First-principles data

ZnMn3O7 (R-3) was studied in PBE+U, where its cell length a equals 7.696 Å and its unit-cell parameter c equals 14.53 Å. When ZnMn3O7 (R-3) is measured, a = 7.55, c = 14.22 Å (X-ray diffraction).
Within DFT-PBEsol, beta-FeB (Pnma) (-0.8% biaxial strain in the (001) plane) is found to have a cell length a of 5.314 Å, a lattice parameter b of 2.915 Å, a unit-cell parameter c of 3.995 Å, a D_calc of 7.153 g cm⁻³, a mean nearest-neighbour (NN) spacing of 1.948 Å and a minimum first-shell distance around B of 1.784 Å. In experiments on FeB (Pnma), a = 5.493 Å (polycrystal, XRD, on the paper's own axes). In experiments on unstrained FeB (Pnma), the density is 6.706 g/cm³ (X-ray).
Within PBE+D3(BJ), ScAgBr4 (P2/m) (-2.4% axial strain in the [001] direction) is found to have a cell length a of 6.236 Å, a lattice parameter b of 3.916 Å, a unit-cell parameter c of 6.838 Å, a D_calc of 4.700 g cm⁻³, a mean nearest-neighbour (NN) spacing of 2.679 Å and a minimum first-shell distance around Sc of 2.625 Å.
Within DFT-PBEsol, GeSi5N8 (Pm) (+3% biaxial strain in the (001) plane) is found to have a cell length a of 7.909 Å, a lattice parameter b of 3.027 Å, a unit-cell parameter c of 7.629 Å, a D_calc of 3.452 g cm⁻³, a mean nearest-neighbour (NN) spacing of 1.754 Å and a minimum first-shell distance around N of 1.722 Å.
Within DFT-PBE, ScBi2FeO6 (R3) (+0.5% biaxial strain parallel to (0001)) is found to have a cell length a of 5.744 Å, a unit-cell parameter c of 14.36 Å, a D_calc of 7.464 g cm⁻³, a mean nearest-neighbour (NN) spacing of 2.073 Å, a minimum first-shell distance around Fe of 1.983 Å and a maximum first-shell bond length around iron of 2.208 Å.
TaMoIrCo5 (Amm2) was studied in DFT-PBE, where its cell length a equals 4.183 Å, its lattice parameter b equals 5.257 Å, its unit-cell parameter c equals 9.011 Å, its D_calc equals 12.80 g cm⁻³, its mean nearest-neighbour (NN) spacing equals 2.527 Å and its minimum first-shell distance around Ir equals 2.492 Å.
Mg2ZnO3 (P-3m1) (-1% axial strain in the [0001] direction) was studied in DFT-PBEsol, where its cell length a equals 3.003 Å, its unit-cell parameter c equals 7.235 Å, its D_calc equals 4.760 g cm⁻³, its mean nearest-neighbour (NN) spacing equals 2.102 Å, its minimum first-shell distance around O equals 2.093 Å and its maximum first-shell bond length around oxygen equals 2.133 Å.
Within PBE+D3(BJ), AlB2N3 (P-6m2) (under an applied pressure of 2 GPa) is found to have a cell length a of 2.683 Å, a D_calc of 2.548 g cm⁻³, a mean nearest-neighbour (NN) spacing of 1.591 Å, a minimum first-shell distance around N of 1.549 Å and a maximum first-shell bond length around nitrogen of 1.675 Å.
Within DFT-PBE, cubic double perovskite Sr2NiMoO6 (under an applied pressure of 4.5 GPa) is found to have a cell length a of 7.849 Å, a D_calc of 5.851 g cm⁻³, a mean nearest-neighbour (NN) spacing of 2.097 Å and a Ni-site bond length averaged over the 6 nearest neighbours of 2.009 Å.
Within DFT-PBE, Zn3SSeTe (Cm) is found to have a cell length a of 13.54 Å, a lattice parameter b of 4.091 Å, a unit-cell parameter c of 5.758 Å, a D_calc of 4.998 g cm⁻³, a mean nearest-neighbour (NN) spacing of 2.434 Å and a conventional-cell β of 115.1 degrees.
AuCuSn2 (Imm2) (+2% biaxial strain parallel to (010)) was studied in DFT-PBEsol, where its cell length a equals 4.311 Å, its lattice parameter b equals 20.84 Å, its unit-cell parameter c equals 7.496 Å, its D_calc equals 9.822 g cm⁻³, its mean nearest-neighbour (NN) spacing equals 2.645 Å and its minimum first-shell distance around Au equals 2.594 Å.
Mo (Im-3m) was studied in DFT-PBE, where its cell length a equals 3.159 Å, its D_calc equals 10.10 g cm⁻³, its mean nearest-neighbour (NN) spacing equals 2.736 Å and its shortest interatomic distance involving Mo equals 2.736 Å. In the lab, it shows a = 3.14 Å (bcc, 298 K) and a density of 10.22 g/cm³ (at STP).